Computed values

| Compound | Symmetry | System | measured | Functional | Remark | Result |
|---|---|---|---|---|---|---|
| rhombohedral Mg2SeTe | No. 166 | at 1 GPa | - | B3PW91 | - | calculated smallest valence-to-conduction band gap at the same k-point 2.571 eV |
| rhombohedral Pb3Se3TeZn | No. 160 | - | - | r2SCAN | - | calculated VBM–CBM gap 0.70 eV |
| tetragonal magnesium silver tin sulfide (MgAg2SnS4) | No. 111 | - | - | PBEsol | - | lowest q = 0 optical phonon frequency ν_opt (minus sign if imaginary) 20.72 1/cm |
| Ru4GeSi3 | R3 | at 2 GPa | - | r2SCAN | - | lowest q = 0 optical phonon frequency ν_opt (minus sign if imaginary) 154.9 1/cm; isotropic average of the lattice thermal conductivity tensor at 300 K 12.69 W/(m·K); lattice contribution to the thermal conductivity normal to the c axis at 300 K 12.36 W/(m·K); lattice thermal conductivity in the c direction at 300 K 13.35 W/(m·K); average lattice thermal conductivity of the isotopically pure crystal at 300 K 13.12 W/(m·K) |
| trigonal HgMg3Se2Te2 | No. 156 | - | - | PET-OMat-S (machine-learned potential) | - | heat of formation -0.83 eV/atom |
| monoclinic CaClO | No. 12 | - | - | r2SCAN | without LO-TO splitting | ω_max(Γ) 842 1/cm |
| monoclinic Ge2HfO8Pb | No. 12 | - | - | r2SCAN | - | effective mass of electrons 0.30 mₑ |
| trigonal gold nickel antimonide (AuNiSb2) | No. 164 | - | - | SevenNet-0 (machine-learned potential) | without LO-TO splitting | ω_max(Γ) 168 1/cm |
| Li2Mg2TlGaO6 | C2 | - | - | r2SCAN | - | lowest q = 0 optical phonon frequency ν_opt (minus sign if imaginary) 127.2 1/cm; direction-averaged optical dielectric constant 4.010; n∞ (orientational average) 2.003 |
| monoclinic manganese cobalt phosphide (MnCoP4) | No. 10 | - | - | HSE06 | - | cell volume per atom 12.6 Å³ per atom |
| rhombohedral C2GeSi | No. 160 | - | - | HSE06 | - | calculated VBM–CBM gap 1.13 eV |
| triclinic Ag2BaS3SeSi | No. 1 | - | - | HSE06 | doubtful | heat of formation -1.01 eV/atom |
| cubic barium hexafluorozirconate | No. 225 | - | - | evGW0@r²SCAN | - | calculated smallest valence-to-conduction band gap at the same k-point 11.23 eV |
| Ca4CdCuO6 | C2/m | - | - | MACE-MPA-0 (machine-learned potential) | - | heat of formation -2.25 eV/atom |
| tetragonal CaLiIn5 intermetallic | No. 123 | - | - | WC | - | calculated VBM–CBM gap 0.00 eV |
| WVN | C2/m | - | - | BLYP | doubtful: it includes the strain energy of another functional's geometry | heat of formation -0.38 eV/atom |
| tetragonal tin carbide | No. 136 | - | - | PBEsol on HSE06 bands + spin-orbit coupling | - | orientation-averaged electron mobility at 300 K 5325 cm2/V·s; μn (⊥ c, T = 300 K) 5107 cm2/V·s; electron mobility (∥ c, 300 K) 5760 cm2/V·s |
| trigonal CMo2 | No. 164 | +1.5% biaxial strain in the (10-10) plane | - | mBEEF | - | density of states within about 0.2 eV of the Fermi energy 0.474 states/eV per atom; ⟨vF⟩ 6.394 10⁵ m/s; strain energy per atom 9.241 meV per atom; mean in-plane stress (negative in compression) 8.103 GPa |
| tetragonal lithium indium gallium oxide (Li2InGaO4) | No. 82 | - | - | MACE-MPA-0 (machine-learned potential) | without LO-TO splitting | ω_max(Γ) 611 1/cm |
| B19 PtV | - | +4.5% uniaxial strain along [001] | - | HSE06 | - | lowest q = 0 optical phonon frequency ν_opt (minus sign if imaginary) -84.57 1/cm |
| tetragonal AgAsIn2Te2 | No. 119 | - | - | HSE06 | - | effective mass of electrons 0.05 mₑ |
| cubic germanium diphosphide | No. 205 | - | - | HSE06 | - | cell volume per atom 17.3 Å³ per atom |
| tetragonal GeHgLi2Te4 | No. 121 | - | - | HSE06 | doubtful | effective mass of electrons 0.14 mₑ |
| monoclinic zirconium titanium selenide (ZrTiSe4) | No. 10 | - | volume 23.13 Å³/atom (diffraction) | optB88-vdW | - | cell volume per atom 24.4 Å³ per atom |